Simulation summary

## CsCr2Br7 (space group Fdd2, orthorhombic)
DFT-PBE results
maximum local moment m_max: 2.70 Bohr magnetons
saturation magnetisation μ_0M_s: 0.22 T
FM stabilisation energy against the most favourable competing order: 1 meV per magnetic atom

## mercuric bromoiodide (space group P213, cubic)
r2SCAN+rVV10 results
magnetic moment per atom: 0.0 Bohr magnetons per atom

## tungsten sulfide tetrabromide (space group I4, tetragonal)
r2SCAN+rVV10 results
ΔEf: -0.5 eV atom⁻¹

## Cs2PtF6 (space group P-3m1)
DFT-r2SCAN results
r2SCAN-calculated ε_inf: 2.35

## Nb6InSn (space group F4132, cubic)
DFT-PBE results
volume per atom: 19 Å3/atom

## La2VReO6 (space group P21/c, monoclinic)
DFT-r2SCAN results
maximum local moment m_max: 1.88 Bohr magnetons
saturation magnetisation μ_0M_s: 0.00 T
FM stabilisation energy against the most favourable competing order: -260.2 meV per magnetic atom

## Cs5Ag2F8 (space group C2/m, monoclinic)
DFT-PBE results
volume per atom: 28 Å3/atom

## KMgBrCl2 (space group P4/mmm, tetragonal)
DFT-r2SCAN results
ρ_calc: 2.70 g/cm³
decomposition energy (negative if stable): 37 meV per atom

## CoPd3 (space group Pnma)
DFT-r2SCAN results
maximum local moment m_max: 2.34 Bohr magnetons
saturation magnetisation μ_0M_s: 0.62 T
magnitude of the spin polarization at the Fermi level: 55 %
FM stabilisation energy against the most favourable competing order: 54 meV per magnetic atom
observed: CoPd3 (alloy, Fm-3m): saturation moment per atom = 0.85 μB (magnetic induction); CoPd3 (phase not stated): ordered moment = 2 μB (for Co, neutron diffraction)

## Li2ZnSi (space group P63/mmc, hexagonal)
DFT-r2SCAN results
shear modulus: 46 GPa
Young's modulus: 105 GPa

## Rb2Co2O5 (space group Cmce, orthorhombic)
r2SCAN+U results
ΔEf: -1.2 eV atom⁻¹

## Na4Sn3S8 (space group P-4, tetragonal)
DFT-HSE06 results
calculated Eg (direct): 2.99 eV

## TlBr3 (space group I4132)
r2SCAN+rVV10 results
calculated energy band gap: 2.2 eV

## CsUOCl4 (space group P4/m, tetragonal)
DFT-r2SCAN results
ρ_calc: 3.86 g/cm³
decomposition energy (negative if stable): -21 meV per atom
atomisation energy per atom: 4.48 eV atom⁻¹

## LiBa2AgAs2 (space group P-6m2, hexagonal)
DD-RSH-CAM with spin-orbit coupling results
calculated DD-RSH-CAM direct–fundamental gap difference Eg,dir − Eg: 0.16 eV

## RbCu2AuTe2 (space group C2/m)
DFT-HSE06 results
calculated Eg (direct): 0.91 eV

## Na2Mn2OS2 (space group I4/mmm, tetragonal)
r2SCAN+rVV10 results
ρ_calc: 3.34 g/cm³
decomposition energy (negative if stable): 14 meV per atom
atomisation energy per atom: 4.04 eV atom⁻¹

## YTi3Fe6Co2 (space group P3m1, trigonal)
DFT-r2SCAN results
ΔEf: -0.1 eV atom⁻¹

## Rb4Au9 (space group R-3m)
DFT-r2SCAN results
magnetic moment per atom: 0.0 Bohr magnetons per atom

## Cr2Be3Ga (space group R-3m, rhombohedral)
DFT-r2SCAN results
magnetic moment per atom: 0.0 Bohr magnetons per atom

## cubic Laves phase CaIr2
DFT-r2SCAN results
maximum local moment m_max: 0.24 Bohr magnetons
saturation magnetisation μ_0M_s: 0.10 T
magnitude of the spin polarization at the Fermi level: 2 %
FM stabilisation energy against the most favourable competing order: 5 meV per magnetic atom

## Cs3TlCl6 (space group R-3c, rhombohedral)
DD-RSH-CAM with spin-orbit coupling results
calculated energy band gap: 6.0 eV

## Zn(OH)2·H2O (space group P21, monoclinic)
r2SCAN+rVV10 results
ρ_calc: 3.32 g/cm³
decomposition energy (negative if stable): 28 meV per atom
atomisation energy per atom: 3.64 eV atom⁻¹

## Co2PtO6 (space group P-31m)
DFT-r2SCAN results
magnetic moment per atom: 0.0 Bohr magnetons per atom